Crystal, Space group, Case, Theory, Result, lab value
TlAlS2, C2/m, -, hybrid DFT (HSE06), heat of formation -0.98 eV/atom, -
SnBaI, No. 166, -, DFT (r2SCAN), net magnetization 0.00 μB per atom, -
BeIr2, No. 140, (211) surface plane, DFT (PBE), E_vac − EF 5.19 eV, -
MgNd2N2Se, No. 194, -, DFT (r2SCAN), elastic shear modulus 22.4 GPa; E-modulus 62.5 GPa, -
La2SnI2, R-3m, -, vdW-DF3-opt2, heat of formation -1.22 eV/atom, -
CdI2-type magnesium iodide, No. 164, (01-12) surface plane, r2SCAN+rVV10, specific surface energy 0.21 J/m2, -
Ba2Ca2SnSbF, Cmcm, -, DFT (r2SCAN), decomposition energy (negative if stable) 4 meV/atom, -
indium oxyhydroxide, No. 31, -, DD-r2SCANH with spin-orbit coupling, calculated E_gap 4.72 eV, "optical gap 3.7 eV (at an unstated temperature, by diffuse reflectance, on a powder)"